When SnGeI4 in P21/m is calculated with rev-vdW-DF2, the total magnetic moment per atom is 0.00 μB per atom. We ran PBEsol on hexagonal Tl5Ba in P6/mmm and found that its mass density is 9.93 g/cc and its total DOS at the Fermi energy is 0.61 per eV per atom. When rhombohedral LiGe2P2 in R-3m is calculated with PBEsol with the coupling to phonons, the linear specific heat coefficient is 4.51 mJ/(mol K²). Experimentally, Ni3Sb (Pmmn) has a volume of 13.02 Å³/atom (diffraction). Experimentally, Ni3Sb (δ, Pmmn) has a formation enthalpy of -75.3 kJ/mol. We ran LDA on β-Ni3Sb (compare: mixture) and found that its LDA equilibrium volume is 12.10 Å^3/atom and its LDA formation energy is -0.139 eV atom⁻¹. When rhombohedral Ni15Co5Ti3P6 in R3m is calculated with r2SCAN (remark: the magnetic order is undecided), the total magnetic moment per atom is 0.00 μB per atom. When tetragonal TaLaF8 in P422 is calculated with r2SCAN, the mass density is 6.27 g/cc, the formation energy ΔEcp relative to the most competing phases is 17 meV per atom and the E_coh is 5.76 eV atom⁻¹. We ran r2SCAN, of the electrons alone, at long wavelengths on Ba8Hf7TiO24 in C2/m and found that its refractive index n is 2.123 and its birefringence is 0.002. When monoclinic Rb5Sb4 in C2/m is calculated with r2SCAN+rVV10, the smallest principal plasma frequency ħω_p is 0.32 eV, the flat-surface absorptance averaged over the solar spectrum is 76 %, the localised surface plasmon Q factor (−ε1/ε2) for 555 nm light is 0.00, the 555 nm reflectivity is 26 %, the visible light transmittance of a film 10 nm thick is 63 % and the reflectance contrast between polarisations at 555 nm is 30 points. We ran r2SCAN+rVV10 on cubic HgSc3N in Pm-3m and found that its enthalpy of formation is -1.28 eV atom⁻¹. Experimentally, RhSn2 (I4/mcm) has a volume of 19.25 Å³/atom (diffraction). When RhSn2 in Fm-3m is calculated with r2SCAN, the mean atomic volume is 21.3 Å^3/atom. We ran r2SCAN+rVV10 on orthorhombic NbNa2O2N in Cmc2_1 and found that its total magnetic moment per atom is 0.00 μB per atom. When hexagonal PbCdYb in P-6m2 is calculated with BEEF-vdW, the mean atomic volume is 29.2 Å^3/atom.